When the (11-20) surface of rhombohedral GaAlNP [R3m, No. 160] (5.3 Å thick film) is calculated with WC, the ionisation energy is 5.3 eV.
We ran PBE+D3(BJ) on a sheet of HfTiS4 [P2/m] (1 layer) and found that its conduction-band effective mass is 0.38 mₑ.
We ran DFT (PBE) on trigonal Au3CuSn4 [P-3m1, No. 164] and found that its N(E) within ~0.4 eV of E_F is 0.348 states/eV per atom.
When the (110) surface of orthorhombic BaFe2S3 [Cmcm, No. 63] (20.3 Å thick film) is calculated with DFT (PBE) (remark: doubtful), the N(E) within ~0.2 eV of E_F is 0.599 states/eV per atom.
When the (10-10) surface of SnSi3 [P-3m1] (14.0 Å film, hydrogen-capped) is calculated with DFT (PBE), the electron affinity (EA) is 4.0 eV.
We ran r2SCAN meta-GGA on the In_Si defect (site 5 of 5) in monoclinic SiSn [Cm, No. 8] (1 out of 15) and found that its unit cell dimension a is 7.420 Å, its b-axis lattice constant is 4.288 Å, its length of lattice vector c is 17.56 Å, its average distance from the impurity site to the 4 nearest atoms is 2.752 Å and its relative change in volume per atom is 1.639 %.
We ran DFT (PBEsol) on rhombohedral Al3BiO6 [R3, No. 146] and found that its hole conductivity effective mass (directional harmonic mean) is 1.680 mₑ, its arithmetic mean of the Voigt and Reuss shear moduli is 96.67 GPa, its E_Hill is 247.5 GPa, its elastic stiffness constant C11 is 358.9 GPa, its elastic stiffness constant C12 is 145.2 GPa and its elastic stiffness constant C13 is 94.39 GPa.
We ran r²SCAN+rVV10 on an ultrathin sheet of monoclinic TiSnSe4 [P2/m, No. 10] (number of layers: 2) and found that its N(E) within ~0.2 eV of E_F is 0.194 states/eV per atom.
We ran EAM (force field) on orthorhombic Ti2CuAl [Pmmm, No. 47] (remark: doubtful: it relaxed to a cell whose proportions differ from the given one's by over 8%) and found that its average volume per atom is 16 Å^3/atom.
When trigonal ZrTi3Re8 [P3m1, No. 156] is calculated with AM05 (remark: doubtful: it includes the strain energy of another functional's geometry), the ΔE_mix vs. P63/mmc ZrRe2 and P63/mmc TiRe2 is 3.486 meV/atom.
We ran HSE06@PBE on the (010) surface of monoclinic GeSi2N4 [P21/m, No. 11] (6.0 Å thick film) and found that its electron affinity (EA) is 4.1 eV.
When hexagonal MoPBr [P63mc, No. 186] is calculated with PET-MAD-S 1.6+D3(BJ) (machine-learned potential) (remark: without LO-TO splitting), the maximum zone-center phonon frequency (no LO-TO splitting) is 389 cm^-1.
We ran PBE+D3(BJ) on trigonal InGaSeTe [P3m1, No. 156] (remark: doubtful: the gap is so narrow that the bands may be inverted) and found that its hole conductivity effective mass (directional harmonic mean) is 0.095 mₑ.
We ran DFT (PBE) on the (100) surface of tetragonal In3Al2P5 [I-4m2, No. 119] (8.1 Å thick film) and found that its theoretical energy band gap is 1.2 eV. As measured, In3Al2P5 (alloy, P63mc) has a band gap of 2.23 eV (nanostructure, 300 K, photoluminescence).
When monoclinic Sn3SiO8 [P2, No. 3] is calculated with DFT (PBEsol), the conduction-band effective mass is 0.21 mₑ.
We ran DFT (PBEsol) on the (11-20) surface of trigonal LuCuS2 [P3m1, No. 156] (7.6 Å thick film) and found that its electron affinity (EA) is 3.0 eV.
We ran PET-OMat-S (machine-learned potential) on the Si_Sn (q = 0) defect in cubic SnSi7 [P-43m, No. 215] (in the tin-rich limit, using a cell of 32 atoms) and found that its defect formation energy is -0.7 eV.
We ran TPSS on cubic Nb3As [Pm-3n, No. 223] and found that its N(E) within ~0.4 eV of E_F is 0.695 states/eV per atom.
When Sn substituting for Zn (site 2 of 3) in CdZn3O4 [Pm] (under -1.5% of biaxial strain in the (001) plane (on the ordered crystal's own axes), 1 in 12) is calculated with DFT (PBE), the unit cell dimension a is 5.370 Å, the b-axis lattice constant is 3.305 Å, the length of lattice vector c is 6.019 Å, the average distance from the impurity site to the 4 nearest atoms is 2.107 Å and the relative change in volume per atom is 1.095 %.
When YAl5N6 [P2/m] is calculated with r2SCAN meta-GGA, the hole conductivity effective mass (directional harmonic mean) is 0.539 mₑ.
We ran DFT (PBE) on the Cu_i (q = 0) defect in rhombohedral Zn2HfSnO6 [R3, No. 146] (supercell size: 40 atoms) and found that its maximum displacement of a host atom from its unrelaxed position is 1.015 Å.
We ran DFT-LDA on a neutral Ge-on-Si antisite in Ge3Si3N8 [P-6] (28-atom cell, from the pure elements) (remark: doubtful: it includes the strain energy of another functional's geometry) and found that its defect formation energy is 2.4 eV.
When a neutral Te-on-Se antisite in Cd2SeTe [P3m1] (36-atom cell, from the pure elements) is calculated with PET-OMAD-S (machine-learned potential), the defect formation energy is 0.3 eV.
When an ultrathin sheet of monoclinic PbGeS3 [P21/c, No. 14] (number of layers: 2) is calculated with DFT-LDA, the theoretical energy band gap is 1.8 eV. Measurements on bulk PbGeS3 (monoclinic, P21/c) find a band gap of 2.57 eV.